RPBE run on Hf2ZrNb2S10, Sb substituting for S (site 6 of 10) in a sheet, 10% Sb finished: electronic density of states near the Fermi level (within about 0.4 eV) = 0.331 states/eV per atom
PBE run on Co2RhAl3 (space group P-3m1) finished: ħω_p (directional average) = 4.160 eV, ab-plane unscreened plasma frequency = 4.172 eV, Drude plasma frequency for light polarized along c = 4.137 eV, ρ_0λ averaged over transport directions = 17.34 10⁻¹⁶ Ω m², ρ_0λ within the basal plane = 17.26 10⁻¹⁶ Ω m², ρλ product along [001] = 17.48 10⁻¹⁶ Ω m²
PBEsol run on orthorhombic CGeSi₂ (space group Pmm2) finished: electronic density of states near the Fermi level (within about 0.4 eV) = 0.135 states/eV per atom
PBEsol run on K2TiWO6 (space group Amm2), Cl substituting for O (next to 1 W), 1 in 18 finished: electronic density of states near the Fermi level (within about 0.4 eV) = 0.037 states/eV per atom
PET-OMat-S (machine-learned potential) run on orthorhombic BCoFe (space group Ima2) finished: bulk modulus B_0 = 243 GPa
MS2 run on monoclinic BiBr₆Sb (space group C2) finished: hole eff. mass (directional harmonic avg.) = 1.912 m_e
MACE-MPA-0 (machine-learned potential) run on orthorhombic LaMg₂Ni (space group Cmcm), (001) surface, 8.2 Å thick finished: surface energy σ = 0.99 J m-2
PBE run on orthorhombic O₄SiTi (space group Cmmm), (010) surface, 6.2 Å thick (remark: doubtful: it includes the strain energy of another functional's geometry) finished: surface energy σ = 0.59 J m-2
SevenNet-0+D3(BJ) (machine-learned potential) run on monoclinic Cl₄Ti (space group P2/c) finished: enthalpy of formation = -1.72 eV atom⁻¹
RPBE+D3 run on Ga3PAs2 (space group Imm2), (010) surface, 5.9 Å film finished: surface energy σ = 0.79 J m-2
PBEsol run on monoclinic CoNiSi₂ (space group P2₁) finished: enthalpy of formation = -0.63 eV atom⁻¹
PBE run on L12 MnNi₃ (space group Pm3̄m), (111) surface, 8.1 Å thick (remark: doubtful: it includes the strain energy of another functional's geometry) finished: surface energy σ = 2.05 J m-2
PBEsol run on rhombohedral ordered GeS₁.₅Se₀.₅ (space group R3̄m) (remark: doubtful) finished: electronic density of states near the Fermi level (within about 0.4 eV) = 0.193 states/eV per atom
r2SCAN+rVV10 run on rhombohedral BiSbTe₃ (space group R3m), two-dimensional crystal, 1 layer thick (remark: doubtful) finished: ionization potential (IP) = 5.33 eV
PBE run on hexagonal BN (space group P6̄m2), two-dimensional crystal, N = 2 layers finished: computed direct gap E_g,dir = 4.508 eV; vs experiment: BN (hexagonal (layered), P63/mmc): smallest direct gap = 6.42 eV (film, 300 K, photocurrent excitation spectroscopy)
PBEsol run on monoclinic MoNTi (space group C2/c), substitutional sulfur on the nitrogen site (S_N), 1 in every 10 substituted finished: electronic density of states near the Fermi level (within about 0.4 eV) = 0.557 states/eV per atom
rigid-ion Morse (force field) run on triclinic GeO₈Si₂Sn (space group P1) finished: Debye characteristic temperature from elastic data = 300.3 K
PET-OMAD-S+D3(BJ) (machine-learned potential) run on monoclinic Cu₄Na₂S₃ (space group C2/m), neutral missing sulfur atom (v_S) (site 3 of 3), 36-atom supercell, elemental reference states finished: formation energy = 3.05 eV
PBE run on orthorhombic PtSi₂Ti (space group Pmn2₁), (100) surface, 8.1 Å thick finished: surface energy σ = 1.04 J m-2
PBE run on trigonal HfN₃Ti₂ (space group P3̄m1), (101̄0) surface, 10.7 Å thick finished: electronic density of states near the Fermi level (within about 0.2 eV) = 0.468 states/eV per atom
SevenNet-0 (machine-learned potential) run on monoclinic CClLaN₂ (space group P2₁/m) finished: enthalpy of formation = -1.34 eV atom⁻¹
PBEsol run on trigonal Ba₃O₉Ti₂Zr (space group P3̄m1), neutral missing barium atom (v_Ba) (site 2 of 2), 30-atom supercell, elemental reference states finished: formation energy = 8.77 eV
rVV10 run on hexagonal NZr (space group P6₃/mmc), (101̄0) surface, 5.5 Å thick finished: electronic density of states near the Fermi level (within about 0.2 eV) = 0.425 states/eV per atom
PBE run on trigonal Mg₂Sb₂Yb (space group P3̄m1), (0001) surface, 7.4 Å thick (remark: doubtful: the gap is so narrow that the bands may be crossed or inverted) finished: computed VBM–CBM gap = 0.13 eV